When a (110)-oriented surface of Mn2ZnAl intermetallic (P4/mmm) (film thickness 5.7 Å) is calculated with GGA-PBE, the work function is 4.05 eV. When a sheet of CuSnO2 (copper tin oxide) (P4mm) (3-layer) is calculated with PBEsol+D3 (remark: doubtful), the work function is 5.05 eV. When a sheet of PdZrWS6 (palladium zirconium tungsten sulfide) (Cm) (1-layer-thick film) is calculated with r2SCAN+rVV10 (remark: doubtful), the work function is 6.05 eV. When a (100)-oriented surface of LaPd2Ge2 (lanthanum palladium germanide) (I4/mmm) (film thickness 8.7 Å) is calculated with GGA-PBEsol, the work function is 4.03 eV. We ran GGA-PBEsol on a (001)-oriented rock-salt NSc surface (Fm-3m) (film thickness 11.2 Å) and found that its work function is 3.59 eV. We ran GGA-PBEsol on a (100)-oriented surface of PtNiSi2 (platinum nickel silicide) (Pmn21) (film thickness 5.3 Å) and found that its work function is 4.59 eV. When a (11-20)-oriented surface of AuCuSnBi intermetallic (P3m1) (film thickness 6.7 Å) is calculated with r²SCAN, the work function is 4.50 eV. When a sheet of VSe2 (vanadium selenide) (P-3m1) (2-layer) is calculated with vdW-DF-cx (remark: not the ground state), the work function is 5.07 eV. As measured, VSe2 (P-3m1) has a work function of 5 eV (film, 1 layer, 300 K, synchrotron photoemission). We ran r²SCAN on a (100)-oriented CHfSiTi surface (Pmn21) (film thickness 4.6 Å) and found that its work function is 3.26 eV. When a (10-11)-oriented surface of ZrCo6Ge6 (zirconium cobalt germanide) (P6/mmm) (film thickness 3.8 Å) is calculated with r²SCAN, the work function is 4.69 eV. We ran r²SCAN on a (100)-oriented surface of PdNiGaAs (palladium nickel gallium arsenide) (Pmn21) (film thickness 3.5 Å) and found that its work function is 4.56 eV. When a (110)-oriented surface of TiN (titanium nitride) (film thickness 10.5 Å) is calculated with GGA-PBE, the work function is 3.14 eV. Experimentally, TiN (Fm-3m) has a work function of 4.6 eV. When a (111) film of Au3Cu intermetallic (with a thickness of about 9 Å) is calculated with GGA-PBEsol, the work function is 5.13 eV. We ran DFT-LDA on a (11-20)-oriented ordered NiP0.5As0.5 surface (P-6m2) (film thickness 8.7 Å) and found that its work function is 5.13 eV. We ran GGA-PBEsol on the (110) surface of PdSn4 (Ccce) (8.6 Å film) and found that its work function is 4.28 eV. When a Bi dopant on a Pt site in a sheet of PtSe2 (platinum selenide) (25% Bi-doped) is calculated with GGA-PBE, the work function is 4.93 eV. When a (110) film of Ca (about 10 Å thick) is calculated with GGA-PBEsol, the work function is 2.87 eV. When a (11-20)-oriented surface of CoPdNi intermetallic (P3m1) (film thickness 3.9 Å) is calculated with GGA-PBEsol, the work function is 4.69 eV. We ran DFT-LDA on a (100)-oriented surface of HfTaSi4 (hafnium tantalum silicide) (Pmma) (film thickness 3.6 Å) and found that its work function is 4.62 eV. We ran GGA-PBEsol on the (11-20) surface of MoRuN2 (P63/mmc) (5.7 Å film) and found that its work function is 4.43 eV. We ran GGA-PBE on a (110)-oriented fcc Ti surface (film thickness 14.3 Å) and found that its work function is 3.36 eV. Experimentally, Ti (P63/mmc) has a work function of 4.2 eV (photoelectric emission). We ran GGA-PBEsol on a (11-20)-oriented BiGeTe2 surface (R-3m) (film thickness 8.3 Å) and found that its work function is 4.20 eV. We ran GGA-PBE on the (100) surface of tetragonal BaNi2As2 (I4/mmm) (12.2 Å film) and found that its work function is 3.60 eV. We ran r²SCAN on a (311)-oriented Mg surface (Fm-3m) (film thickness 9.5 Å) and found that its work function is 3.73 eV. Experimentally, Mg (phase not stated) has a work function of 3.66 eV (relatively uncertain value, photoemission). When the (010) surface of HfTiVN3 (Imm2) (6.5 Å film) is calculated with r²SCAN (remark: doubtful), the work function is 2.76 eV. When a (001) film of CuAl4 intermetallic (~12 Å slab cut parallel to {311} of the cubic parent structure, with In occupying the outermost Al sites) is calculated with PBE+D3(BJ), the work function is 3.93 eV. We ran GGA-PBE on a (100)-oriented surface of TiVO4 (titanium vanadium oxide) (Cmmm) (film thickness 12.9 Å) (remark: doubtful) and found that its work function is 5.66 eV. We ran DFT-LDA on a sheet of AlVSe4 (P2/m) (2 layers) and found that its work function is 5.76 eV. When a (001)-oriented surface of NbIrGe (niobium iridium germanide) (Pnma) (film thickness 14.9 Å) is calculated with GGA-PBE, the work function is 4.45 eV. We ran GGA-PBE on the (110) surface of rock-salt TaC (Fm-3m) (7.9 Å film) and found that its work function is 4.02 eV. In experiments on TaC (Fm-3m), the work function is 3.7 eV (vacuum work function). When the (10-10) surface of L11 CoPt (R-3m) (3.9 Å film) is calculated with GGA-PBE, the work function is 5.12 eV. When a F substitutional in a sheet of C (1-in-32 replacement) is calculated with HSE06+D3(BJ) (remark: doubtful), the work function is 4.95 eV.